At the LDA level, In4PAs3 (I-42m, #121) shows a calculated bandgap of 0.00 eV.
According to HSE06, the Mg-Au-Cu compound MgAuCu2 (I4/mmm, #139) has a calculated bandgap of 0.00 eV.
According to HSE06, the V-Mn-Al compound VMnAl2 (F-43m, #216) has a calculated bandgap of 0.49 eV.
At the LDA level, Y6MoO12 (R-3) (+1.5% shear strain between [11-20] and [1-100]) shows a calculated bandgap of 2.29 eV.
At the HSE12s level, RuSi (C2/m) shows a calculated bandgap of 0.00 eV. Experimentally, RuSi (P213) has a band gap of 0.26 eV (electrical transport).
At the HSE06 level, CdZnS2 (R3m) (-0.8% uniaxial strain along [0001]) shows a calculated bandgap of 2.48 eV.
At the LDA level, the Hf-Cu-Ga compound Hf2CuGa (Amm2, #38) shows a calculated bandgap of 0.00 eV.
According to HSE06, Be2Zn4S5Se (P3m1) has a calculated bandgap of 3.11 eV.
At the HISS level, the Ca-Zn-Ga-Al compound CaZnGa2Al (I-4m2, #119) (+1.5% (001) biaxial strain) shows a calculated bandgap of 0.00 eV.
According to r2SCANh, ZnGa2SnN4 (zinc gallium tin nitride) (Pmm2, #25) has a calculated bandgap of 0.94 eV.
At the r²SCAN level, W2Si (tungsten silicide) (P-3m1, #164) (lattice fixed to that of W2Al) shows a calculated bandgap of 0.00 eV.
At the PBEsol level, the Sc-Cd-Ni compound ScCdNi4 (F-43m, #216) (+2% strain along the [001] axis, no transverse cell relaxation) shows a calculated bandgap of 0.00 eV.
According to DD-r2SCANH, CdCuAgSiSe4 (I-4, #82) (uniaxial strain ∥ [110]: +1.2%) has a calculated bandgap of 1.41 eV.
According to PBEsol, the Mg-La-Pd compound Mg2LaPd2 (Fmmm, #69) has a calculated bandgap of 0.00 eV.
According to N12-SX, PtRbO6I (P312, #149) (+1.6% (11-20) biaxial strain) has a calculated bandgap of 3.84 eV.
At the optPBE-vdW level, NiPtGe2Si2 (R-3m, #166) (uniaxial strain ∥ [0001]: +2.4%) shows a calculated bandgap of 0.00 eV.
According to PBEsol, Ga6PAs3Sb2 (P3m1, #156) has a calculated bandgap of 0.00 eV.
According to HSE06, ZnCdMg2SeS3 (Cm, #8) has a calculated bandgap of 2.84 eV.
According to HSE06, AlIn3NP3 (Cm, #8) (under +3.6% shear between [001] and [010]) has a calculated bandgap of 0.16 eV.
At the r2SCANh level, SnMg2SiN4 (I-42m, #121) (-4.5% strain along the [100] axis, no transverse cell relaxation) shows a calculated bandgap of 2.84 eV.
According to HSE06, Al2CO (R-3m, #166) (+1% (11-20) biaxial strain) has a calculated bandgap of 1.61 eV.
At the TPSSh level, Au2AgTeSe3I (Cm, #8) (lattice fixed to that of AgAu2TeSe3Br) shows a calculated bandgap of 1.30 eV.
At the HSE06 level, In4AlPBi4 (I-4m2) shows a calculated bandgap of 0.00 eV.
At the HSE03 level, Sc3AlN4 (R-3m) shows a calculated bandgap of 1.03 eV.
At the HSE06 level, Mg3ZnO4 (magnesium zinc oxide) (C2/m, #12) shows a calculated bandgap of 5.14 eV.
At the MN12-SX level, Sc2GeS4 (R-3m, #166) shows a calculated bandgap of 0.00 eV.
According to GW (G₀W₀@PBE), Cs2NaGaF6 (Fm-3m) has a calculated bandgap of 9.62 eV.
At the LDA level, In3Ga2Al2As7 (indium gallium aluminum arsenide) (I-4m2, #119) shows a calculated bandgap of 0.29 eV.
According to r2SCAN+D4, MgCd4O5 (magnesium cadmium oxide) (I-4, #82) (-2.25% strain along the [001] axis, no transverse cell relaxation) has a calculated bandgap of 0.72 eV.
At the HSE06 level, La2Sb (P4/nmm) shows a calculated bandgap of 0.00 eV. In the lab, La2Sb (I4/mmm) shows a band gap of 0 eV (a metal, no gap).
At the HISS level, Pb4MgS5 (R-3m) shows a calculated bandgap of 0.92 eV.
At the TASK level, Cd4S2SeTe (Amm2, #38) shows a calculated bandgap of 1.66 eV.